{"compound": "tetragonal NiCo2Si3", "space_group": "P4/mmm", "method": "GGA-PBEsol", "atomic volume [Å³ per atom]": 11}
{"compound": "orthorhombic Bi2SO6", "space_group": "Ccce", "method": "MACE-MPA-0 (machine-learned potential)", "Hill shear modulus [GPa]": 40.91, "Hill-averaged Young's modulus [GPa]": 111.1, "ν_VRH": 0.358, "longitudinal wave speed cL in a polycrystal [km/s]": 4.963, "isotropic aggregate VS [km/s]": 2.333, "Debye characteristic temperature from elastic data [K]": 329.1}
{"compound": "trigonal CdCl2", "space_group": "P3m1", "method": "r2SCAN+D3(BJ)", "theoretical E_gap [eV]": 4.3, "experiment": "CdCl2 (R-3m): band gap 6.4 eV (single crystal, near-normal-incidence reflectance)"}
{"compound": "BaB2GeO6", "space_group": "R-3", "system": "+0.75% uniaxial strain along [0001]", "method": "GGA-PBEsol", "atomic volume [Å³ per atom]": 12}
{"compound": "rhombohedral GaBP2", "space_group": "R3m", "system": "+3% biaxial (0001) strain at constant perpendicular cell length", "method": "r2SCAN50", "theoretical E_gap [eV]": 3.6}
{"compound": "tau-MnAl", "system": "+1% strain along [100], no Poisson relaxation", "method": "GGA-PBEsol", "magnetization M [Bohr magnetons per atom]": 1.1}
{"compound": "triclinic Ti4Ta4CrMo", "space_group": "P-1", "system": "(001) biaxial strain, ε = -3.6%", "method": "PET-MAD-S 1.6 (machine-learned potential)", "atomic volume [Å³ per atom]": 16}
{"compound": "trigonal RbLiSnCl6", "space_group": "P312", "system": "pressure: 1 GPa", "method": "mTASK", "theoretical E_gap [eV]": 4.7}
{"compound": "B1 VC", "method": "GGA-PBEsol", "atomic volume [Å³ per atom]": 9, "experiment": "volume 9.14 Å³/atom (diffraction)"}
{"compound": "trigonal InGa2N3", "space_group": "P3m1", "system": "(0001) biaxial strain, ε = +1.2%", "method": "PBEsol+D3(BJ)", "ΔE vs. the undeformed cell [meV/atom]": 3.651, "avg. in-plane stress (+ = tension) [GPa]": 3.773}
{"compound": "trigonal Sb2AlAs3", "space_group": "P-3m1", "method": "rSCAN", "atomic volume [Å³ per atom]": 22}
{"compound": "monoclinic ordered Na0.5Li0.5ZnI3", "space_group": "Cm", "method": "PBEsol+D3", "remark": "doubtful", "hole conductivity effective mass (directional harmonic mean) [m₀]": 1.193}